{"compound": "OsReCl₆", "space_group": "P-31m", "method": "r²SCAN+rVV10", "average volume per atom [Å3/atom]": 23.2}
{"compound": "Dion–Jacobson rubidium lanthanum tantalate", "method": "r²SCAN+rVV10", "average volume per atom [Å3/atom]": 15.1}
{"compound": "TlI-type thallium monochloride", "experiment": "TlCl (Pm-3m): volume = 29.68 Å³/atom (diffraction)", "method": "PBE", "average volume per atom [Å3/atom]": 33.7}
{"compound": "half-Heusler TiCoSb", "space_group": "F-43m", "method": "PBE", "average volume per atom [Å3/atom]": 17.1}
{"compound": "Ag2BaSe2", "space_group": "I4/mmm", "method": "r²SCAN", "average volume per atom [Å3/atom]": 25.1}
{"compound": "CeTa₃N₅", "space_group": "Cmcm", "method": "PBE", "average volume per atom [Å3/atom]": 11.8}
{"compound": "SnSiO₄", "space_group": "I4₁/amd", "method": "r²SCAN", "average volume per atom [Å3/atom]": 10.6}
{"compound": "AgMnCrTe₄", "space_group": "Imma", "method": "PBE", "average volume per atom [Å3/atom]": 27.3}